PET-OMat-S (machine-learned potential) predicts that W5V2 [I4/mmm, tetragonal] has an elastic constant C44 of 79.48 GPa, a Poisson's ratio (Hill average) of 0.331, a longitudinal speed of sound in a polycrystal of 4.986 km/s, a transverse speed of sound in a polycrystal of 2.506 km/s and an elastic Debye temperature of 336.1 K.
PET-OMat-S (machine-learned potential) gives Zr3Ti3Sn2Pb [P-62m] an elastic constant C44 of 65.29 GPa, a Poisson's ratio (Hill average) of 0.311, a longitudinal speed of sound in a polycrystal of 4.745 km/s, a transverse speed of sound in a polycrystal of 2.483 km/s and an elastic Debye temperature of 298.0 K.
DFT (PBEsol) predicts that AgPdSn [F-43m, cubic] has an elastic constant C44 of 8.68 GPa, a Poisson's ratio (Hill average) of 0.460, a longitudinal speed of sound in a polycrystal of 3.590 km/s, a transverse speed of sound in a polycrystal of 0.977 km/s and an elastic Debye temperature of 122.1 K.
PET-OMat-S (machine-learned potential) predicts that Ta2Ga [I4/mmm, tetragonal] (in the Ta2Cd lattice) has an elastic constant C44 of 72.57 GPa, a Poisson's ratio (Hill average) of 0.276, a longitudinal speed of sound in a polycrystal of 3.819 km/s, a transverse speed of sound in a polycrystal of 2.125 km/s and an elastic Debye temperature of 263.6 K.
DFT (PBEsol) gives fcc platinum an elastic constant C44 of 74.84 GPa, a Poisson's ratio (Hill average) of 0.396, a longitudinal speed of sound in a polycrystal of 4.172 km/s, a transverse speed of sound in a polycrystal of 1.735 km/s and an elastic Debye temperature of 236.7 K. When it is measured, the C44 is 76.5 GPa (single crystal, 300 K), the Poisson's ratio is 0.39 (298 K, annealed), the longitudinal speed of sound is 3.96 km/s (298 K), the transverse speed of sound is 1.72 km/s and the Debye temperature is 225 K (average value).
DFT (PBEsol) gives B2 VRu an elastic constant C44 of 110.6 GPa, a Poisson's ratio (Hill average) of 0.356, a longitudinal speed of sound in a polycrystal of 6.407 km/s, a transverse speed of sound in a polycrystal of 3.031 km/s and an elastic Debye temperature of 430.6 K.
DFT-LDA gives L21 VNi2Al an elastic constant C44 of 129.2 GPa and a Poisson's ratio (Hill average) of 0.361.
PET-OMAD-S (machine-learned potential) predicts that RbLaSe2 [R-3m] has an elastic constant C44 of 20.55 GPa, a Poisson's ratio (Hill average) of 0.282, a longitudinal speed of sound in a polycrystal of 3.450 km/s, a transverse speed of sound in a polycrystal of 1.900 km/s and an elastic Debye temperature of 196.2 K.
MACE-MPA-0 (machine-learned potential) predicts that Rb2TiWN4 [I-4, tetragonal] (remark: doubtful: the cell is unstable against strain in DFT) has an elastic constant C44 of 3.29 GPa and a Poisson's ratio (Hill average) of 0.421.
DFT (PBEsol) gives KBaHgBi [F-43m, cubic] an elastic constant C44 of 17.46 GPa, a Poisson's ratio (Hill average) of 0.243, a longitudinal speed of sound in a polycrystal of 2.535 km/s, a transverse speed of sound in a polycrystal of 1.477 km/s and an elastic Debye temperature of 148.6 K.
MACE-MPA-0 (machine-learned potential) predicts that Ir8Si [I4/mmm, tetragonal] has an elastic constant C44 of 171.0 GPa, a Poisson's ratio (Hill average) of 0.344, a longitudinal speed of sound in a polycrystal of 5.262 km/s, a transverse speed of sound in a polycrystal of 2.566 km/s and an elastic Debye temperature of 354.2 K.
MACE-MPA-0 (machine-learned potential) predicts that LaCuNiGe2 [I-4m2] has an elastic constant C44 of 47.83 GPa, a Poisson's ratio (Hill average) of 0.294, a longitudinal speed of sound in a polycrystal of 4.524 km/s, a transverse speed of sound in a polycrystal of 2.444 km/s and an elastic Debye temperature of 310.3 K.
MACE-MPA-0 (machine-learned potential) gives Sc3Ir2Mg3 [P-62m, hexagonal] an elastic constant C44 of 30.32 GPa, a Poisson's ratio (Hill average) of 0.345, a longitudinal speed of sound in a polycrystal of 4.400 km/s, a transverse speed of sound in a polycrystal of 2.139 km/s and an elastic Debye temperature of 264.9 K.
PET-OMat-S (machine-learned potential) predicts that Co4Ga3Sn [P4/mmm, tetragonal] has an elastic constant C44 of 46.86 GPa, a Poisson's ratio (Hill average) of 0.361, a longitudinal speed of sound in a polycrystal of 4.876 km/s, a transverse speed of sound in a polycrystal of 2.277 km/s and an elastic Debye temperature of 325.6 K.
DFT (PBEsol) gives GaAl4N2As3 [I-4m2, tetragonal] an elastic constant C44 of 63.23 GPa, a Poisson's ratio (Hill average) of 0.301, a Vickers hardness (empirical estimate) of 6.996 GPa, a longitudinal speed of sound in a polycrystal of 6.180 km/s, a transverse speed of sound in a polycrystal of 3.297 km/s and an elastic Debye temperature of 428.4 K.
r2SCAN meta-GGA predicts that MgTiTe2 [P63/mmc, hexagonal] has an elastic constant C44 of 43.34 GPa, a Poisson's ratio (Hill average) of 0.258, a longitudinal speed of sound in a polycrystal of 4.516 km/s, a transverse speed of sound in a polycrystal of 2.579 km/s and an elastic Debye temperature of 296.2 K.
DFT (PBEsol) predicts that Na3VTe4 [R3m, rhombohedral] has an elastic constant C44 of 6.15 GPa, a Poisson's ratio (Hill average) of 0.416, a longitudinal speed of sound in a polycrystal of 2.382 km/s, a transverse speed of sound in a polycrystal of 0.901 km/s and an elastic Debye temperature of 98.77 K.
PET-OMat-S (machine-learned potential) gives V2Al [I4/mmm, tetragonal] (in the Nb2Al lattice) an elastic constant C44 of 50.16 GPa, a Poisson's ratio (Hill average) of 0.158, a longitudinal speed of sound in a polycrystal of 4.796 km/s, a transverse speed of sound in a polycrystal of 3.056 km/s and an elastic Debye temperature of 383.9 K.
SevenNet-l3i5 (machine-learned potential) gives Y2PdZn [P4/mmm, tetragonal] an elastic constant C44 of 17.83 GPa, a Poisson's ratio (Hill average) of 0.378, a longitudinal speed of sound in a polycrystal of 3.960 km/s, a transverse speed of sound in a polycrystal of 1.752 km/s and an elastic Debye temperature of 208.7 K.
PET-OMat-S (machine-learned potential) gives AgAuNiIn [P3m1] an elastic constant C44 of 35.75 GPa, a Poisson's ratio (Hill average) of 0.396, a longitudinal speed of sound in a polycrystal of 3.252 km/s, a transverse speed of sound in a polycrystal of 1.348 km/s and an elastic Debye temperature of 174.8 K.
PET-MAD-S 1.6 (machine-learned potential) gives LaKF4 [P4/mmm, tetragonal] an elastic constant C44 of 25.63 GPa, a Poisson's ratio (Hill average) of 0.271, a longitudinal speed of sound in a polycrystal of 4.939 km/s, a transverse speed of sound in a polycrystal of 2.769 km/s and an elastic Debye temperature of 356.5 K.
PET-OMat-S (machine-learned potential) predicts that TiMnIrCu [P42/mmc, tetragonal] has an elastic constant C44 of 108.0 GPa, a Poisson's ratio (Hill average) of 0.294, a longitudinal speed of sound in a polycrystal of 4.893 km/s, a transverse speed of sound in a polycrystal of 2.643 km/s and an elastic Debye temperature of 368.6 K.
MACE-MPA-0 (machine-learned potential) predicts that HfNi7 [P-6m2] has an elastic constant C44 of 55.58 GPa, a Poisson's ratio (Hill average) of 0.343, a longitudinal speed of sound in a polycrystal of 5.088 km/s, a transverse speed of sound in a polycrystal of 2.490 km/s and an elastic Debye temperature of 364.4 K.
EAM (force field) gives W3Mo3Ni2 [P4mm, tetragonal] an elastic constant C44 of 71.91 GPa and a Poisson's ratio (Hill average) of 0.364.
SevenNet-0 (machine-learned potential) gives ZnY2GeN4 [I-42m, tetragonal] an elastic constant C44 of 40.70 GPa, a Poisson's ratio (Hill average) of 0.368, a longitudinal speed of sound in a polycrystal of 5.535 km/s, a transverse speed of sound in a polycrystal of 2.529 km/s and an elastic Debye temperature of 342.1 K.
MACE-MPA-0 (machine-learned potential) gives BaRh3Cu2 [P6/mmm, hexagonal] an elastic constant C44 of 57.07 GPa, a Poisson's ratio (Hill average) of 0.304, a longitudinal speed of sound in a polycrystal of 4.491 km/s, a transverse speed of sound in a polycrystal of 2.384 km/s and an elastic Debye temperature of 301.8 K.
SevenNet-0 (machine-learned potential) predicts that LaRhZn [P-62m, hexagonal] has an elastic constant C44 of 20.55 GPa, a Poisson's ratio (Hill average) of 0.412, a longitudinal speed of sound in a polycrystal of 3.605 km/s, a transverse speed of sound in a polycrystal of 1.394 km/s and an elastic Debye temperature of 170.4 K.
BEEF-vdW predicts that BaZn2As2 [P-3m1, trigonal] has an elastic constant C44 of 19.80 GPa, a Poisson's ratio (Hill average) of 0.262, a longitudinal speed of sound in a polycrystal of 3.860 km/s, a transverse speed of sound in a polycrystal of 2.193 km/s and an elastic Debye temperature of 247.6 K.
MACE-MPA-0 (machine-learned potential) predicts that Ru3Co2Ga5 [R-3m, rhombohedral] has an elastic constant C44 of 71.94 GPa, a Poisson's ratio (Hill average) of 0.316, a longitudinal speed of sound in a polycrystal of 5.466 km/s, a transverse speed of sound in a polycrystal of 2.837 km/s and an elastic Debye temperature of 399.1 K.
PET-OMAD-S (machine-learned potential) gives Ca3Au2AgTl3 [P-62m, hexagonal] an elastic constant C44 of 29.48 GPa, a Poisson's ratio (Hill average) of 0.322, a longitudinal speed of sound in a polycrystal of 2.845 km/s, a transverse speed of sound in a polycrystal of 1.458 km/s and an elastic Debye temperature of 169.4 K.
PET-MAD-S 1.6 (machine-learned potential) predicts that Ag6ZnGa [P4/mmm] has an elastic constant C44 of 36.97 GPa, a Poisson's ratio (Hill average) of 0.366, a longitudinal speed of sound in a polycrystal of 3.388 km/s, a transverse speed of sound in a polycrystal of 1.558 km/s and an elastic Debye temperature of 204.2 K.
MACE-MPA-0 (machine-learned potential) gives BiY2FeO6 [R3, rhombohedral] (remark: not the ground state) an elastic constant C44 of 48.52 GPa, a Poisson's ratio (Hill average) of 0.350, a longitudinal speed of sound in a polycrystal of 5.596 km/s, a transverse speed of sound in a polycrystal of 2.687 km/s and an elastic Debye temperature of 370.0 K.